Computed values

Compound  Space group  System  Method  Remark  Result  observed
clinopyroxene CaZnGe2O6  C2/c  -  HSE06 hybrid DFT  -  shortest distance between two atoms 1.713 Å  -
Ru4Rh  P-3m1  Au substituting for Ru (site 4 of 4), 12.5% Au  TASK  -  density of states within about 0.4 eV of the Fermi level 0.877 states/eV per atom  -
CaSb2F12  -  neutral F vacancy (site 1 of 6) in a sheet, supercell size: 30 atoms  DFT-LDA  doubtful  ionization potential 8.36 eV  -
BaLaNO  Pca2_1  (100) slab, 3.7 Å thick layer  DFT (PBEsol)  -  ionization potential 2.06 eV  -
Sc4SeS3  Cmmm  S-site Cl (site 1 of 2), 1 in every 12 substituted  SOGGA  doubtful: it includes the strain energy of another functional's geometry  substitution energy 1.89 eV  -
TaWS4  Pmmn  -  r2SCAN+SOC  -  density of states within about 0.4 eV of the Fermi level 0.385 states/eV per atom  -
Cu2AlBS4  I-4  Al-site Sn, 1 in every 4 substituted  DFT (PBEsol)  -  substitution energy 2.92 eV  -
Pb4Sn4Se2SbTe5  Cm  long dopant–dopant distance  CHGNet 0.3.0 (machine-learned potential)  -  interaction energy of the pair (negative for attraction) 0.127 eV  -
Sc4Ir3Ag  R-3m  (11-20) slab, 9.1 Å thick layer  PET-OMat-S (machine-learned potential)  -  surface energy 1.36 J/m2  -
LaRuGe3  I4mm  (100) slab, 6.6 Å thick layer  HSE06 hybrid DFT  -  calculated band gap 0.00 eV  -
Ti2Ta2Co  I4/mmm  -  HSE06 hybrid DFT  -  largest spin moment on one atom 1.626 μB  -
InTe (indium monotelluride)  C2/m  neutral In vacancy (site 1 of 3), supercell size: 36 atoms  r2SCAN+D3(BJ)  -  calculated widest gap near the Fermi level 0.679 eV; calculated gap between filled and empty levels 0.000 eV  undoped InTe (tetragonal TlSe-type, I4/mcm): band gap 0.4 eV (77 K, scanning tunnelling spectroscopy)
Sc3Pt2Sn3  P-62m  (10-10) slab, 6.4 Å thick layer  HISS  -  density of states within about 0.2 eV of the Fermi level 0.448 states/eV per atom  -
ZrPtAl  P-62c  Pt-site Au (next to 6 Al and 3 Zr), 1 in every 12 substituted  r2SCAN meta-GGA  -  lattice constant a 7.088 Å; lattice constant c 7.360 Å; mean distance from the doped site to its 9 nearest neighbours 2.721 Å; change in volume per atom 0.318 %  -
NaBH3  P-1  -  TM  doubtful: it includes the strain energy of another functional's geometry  formation energy -0.34 eV/atom  -
La5SnGe2  Fmmm  neutral Sn vacancy, supercell size: 32 atoms  DFT-LDA  -  density of states within about 0.4 eV of the Fermi level 1.167 states/eV per atom  -
Ti2NbGe6  C222  (001) slab, 6.7 Å thick layer  HSEsol  doubtful: it includes the strain energy of another functional's geometry  surface energy 1.99 J/m2  -
Nb2WReSe8  Pmm2  neutral Re on the Se site (site 4 of 4), supercell size: 24 atoms  r2SCAN meta-GGA  -  density of states within about 0.4 eV of the Fermi level 0.300 states/eV per atom; spin polarisation near the Fermi level 3.23 %; net spin moment of the cell 0.537 μB; largest spin moment on one atom 0.296 μB  -
Ga8Se3S5  P1  -  HSE06+D3(BJ)  -  calculated widest gap near the Fermi level 1.989 eV; calculated gap between filled and empty levels 1.989 eV  -
Nb3Mo3CN5  P3m1  -  HSE06 hybrid DFT  -  density of states within about 0.4 eV of the Fermi level 0.336 states/eV per atom  -
V2W6CN7  P3m1  -  PBEsol+DMFT  -  largest lasting moment of a d shell in the paramagnet 0.179 μB; largest instantaneous moment of a d shell 1.729 μB  -
Cu4Sn  P4/nbm  -  DFT (PBEsol)  -  calculated band gap 0.00 eV  -
Mg2Cd3Se3Te2  R3m  (11-20) surface, 4.4 Å film  PET-MAD-S 1.6 (machine-learned potential)  -  surface energy 0.30 J/m2  -
Ti5Ge2Si  Fmmm  In substituting for Si, 1 in 4  r2SCAN+SOC  doubtful: it includes the strain energy of another functional's geometry  substitution energy 1.48 eV  -
Pt2Se3Te  Pm  2D slab, 2-layer-thick film  rVV10  -  cleavage energy 0.59 J/m2  -
MnPd10  C2/m  -  HSE06 hybrid DFT  -  calculated band gap 0.00 eV  -
Zn3STe2  Imm2  (100) slab, 12.4 Å thick layer  WC  -  ionization potential 5.37 eV  -
WPt12  Im-3  (001) surface, 3.7 Å film  r2SCAN meta-GGA  -  mean distance to the nearest neighbour 2.583 Å; distance between the film's outermost nuclei 2.595 Å; shortest distance between two atoms 2.535 Å  -
In3GaAl2Sb6  P2  Al-site Si, 1 in every 4 substituted  MACE-MPA-0 (machine-learned potential)  -  substitution energy 1.04 eV  -
α-sodium monouranate  -  Na-site Sr, 1 in every 8 substituted  DFT (PBEsol)  -  substitution energy -2.12 eV  -
Ru4Ir4Ni  I4/mmm  (001) surface, 7.5 Å film  BEEF-vdW  -  work function 5.42 eV  -
CoAl7  P2/m  -  r2SCAN meta-GGA  -  lattice constant a 4.690 Å; lattice constant b 2.809 Å; lattice constant c 9.037 Å; β of the conventional cell 99.74 °  -